| Crystal | Space group | Case | measured | Functional | Remark | Result |
|---|---|---|---|---|---|---|
| zirconium tin sulfide (ZrSnS$_{4}$) | - | two-dimensional crystal, +2% uniaxial strain in its plane, at right angles to a shortest lattice vector | - | MACE-MPA-0 (machine-learned potential) | without LO-TO splitting | highest zone-center phonon 295 cm-1 |
| rubidium cobalt nickel fluoride (Rb$_{4}$CoNi$_{3}$F$_{12}$) | No. 166 | - | - | PBE+U | - | lattice constant a 5.976 Å; lattice constant c 29.52 Å |
| Na2WSe4 | P-62m | - | - | AM05 | - | theoretical smallest direct gap 0.247 eV |
| Cu-Ni-In compound CuNi$_{3}$In$_{2}$ | No. 187 | - | - | GGA-PBEsol | - | lattice constant a 5.085 Å; lattice constant c 4.118 Å; density 8.451 g/cm³; mean distance to the nearest neighbour 2.486 Å; shortest distance from In to its first shell of neighbours 2.543 Å; longest distance from In to its first shell of neighbours 2.564 Å |
| zinc gallium aluminum oxide (ZnGaAlO$_{4}$) | No. 74 | +2.4% biaxial strain in the (001) plane | - | SevenNet-l3i5 (machine-learned potential) | - | energy relative to the unstrained cell 7.800 meV/atom; mean in-plane stress, positive in tension 4.981 GPa |
| indium aluminum arsenide (In$_{6}$AlAs$_{7}$) | No. 160 | - | - | LAK | - | volume 29.0 Å³/atom |
| orthorhombic perovskite barium zirconium trisulfide | - | +3% biaxial strain in the (010) plane | - | CHGNet 0.3.0+D3(BJ) (machine-learned potential) | - | energy relative to the unstrained cell 13.01 meV/atom; mean in-plane stress, positive in tension 2.697 GPa |
| orthorhombic caustic soda | - | -3% uniaxial strain along [010] | - | GGA-PBE | without LO-TO splitting | highest zone-center phonon 3712 cm-1 |
| Zn$_{3}$SeTe$_{2}$ | No. 36 | - | - | vdW-DF-cx | doubtful: it includes the strain energy of another functional's geometry | formation energy -0.45 eV/atom |
| ScTiC2 | R-3m | +2% uniaxial strain along [0001] | - | GGA-PBE | - | volume 11.5 Å³/atom |
| copper zinc tin sulphide (Cu$_{2}$ZnSnS$_{4}$) | No. 82 | -1% uniaxial strain along [001] | unstrained Cu2ZnSnS4 (I-4): volume 20.02 Å³/atom (293 K, diffraction) | PET-OMat-S (machine-learned potential) | - | volume 20.3 Å³/atom |
| Cs2LiGaH4F2 | C2/m | -1% uniaxial strain along [001] | - | GGA-PBEsol | - | lattice constant a 10.62 Å; lattice constant b 6.027 Å; lattice constant c 4.908 Å; density 4.064 g/cm³; mean distance to the nearest neighbour 2.048 Å; shortest distance from H to its first shell of neighbours 1.722 Å |
| barium lead tin oxide (Ba$_{2}$PbSnO$_{6}$) | No. 123 | - | - | r2SCAN+D3(BJ) | - | theoretical band gap 0.00 eV |
| TaN | P-6m2 | on the lattice of WN | TaN (P-6m2): bulk modulus 351 GPa (powder, in situ high-pressure X-ray diffraction) | GGA-PBE | - | bulk modulus 420 GPa |
| Fe-Pt-Ni compound Fe$_{2}$Pt$_{3}$Ni$_{3}$ | No. 115 | -1% biaxial strain in the (001) plane | - | GGA-PBEsol | - | lattice constant a 3.640 Å; lattice constant c 7.527 Å; density 14.54 g/cm³; mean distance to the nearest neighbour 2.563 Å; shortest distance from Pt to its first shell of neighbours 2.554 Å; longest distance from Pt to its first shell of neighbours 2.683 Å |
| Y2ScInN4 | R3m | - | - | GGA-PBEsol | - | lattice constant a 3.352 Å; lattice constant c 32.23 Å; density 6.252 g/cm³; mean distance to the nearest neighbour 2.334 Å |
| Ta9Re4Co | P63/mmc | - | - | GGA-PBE | - | theoretical gap between filled and empty bands at the mesh's k-points, which can be wider than the band gap (0 if under 0.1 eV) 0.00 eV |
| lanthanum yttrium aluminum oxide (LaYAl$_{2}$O$_{6}$) | No. 44 | +1.5% biaxial strain in the (001) plane | - | MACE-MPA-0 (machine-learned potential) | - | volume 11.1 Å³/atom |
| fcc copper | - | - | melting point 1356 K (secondary reference point) | GGA-PBEsol | - | density of states within about 0.2 eV of the Fermi level 0.296 states/eV per atom; mean Fermi velocity 10.98 10⁵ m/s; melting point 1404 K |
| silver gallium vanadium oxide (AgGaVO$_{4}$) | No. 74 | - | - | PBE+U | - | theoretical gap between filled and empty bands at the mesh's k-points, which can be wider than the band gap (0 if under 0.1 eV) 0.69 eV |
| Sn$_{2}$Pt$_{2}$S$_{7}$Se | No. 8 | +3% uniaxial strain along [100] | - | r2SCAN+rVV10 | - | hole mass (harmonic mean over directions) 1.103 m_e |
| lanthanum lutetium oxide (LaLuO$_{3}$) | No. 167 | - | LaLuO3 (Pnma): optical gap 5.6 eV (at an unstated temperature, on a single crystal) | HSE06@PBE | - | theoretical smallest direct gap 6.288 eV |
| gallium aluminum oxide (Ga$_{3}$AlO$_{6}$) | No. 8 | -1.5% biaxial strain in the (001) plane, other dimensions held | Al0.5Ga1.5O3 (alloy, monoclinic beta, C2/m): band gap 5.15 eV (film, XPS energy loss onset) | HSE06@PBE | - | theoretical band gap 4.73 eV |
| potassium gold sulfide (KAu$_{3}$S$_{2}$) | No. 12 | - | - | PET-MAD-S 1.6 (machine-learned potential) | - | volume 26.7 Å³/atom |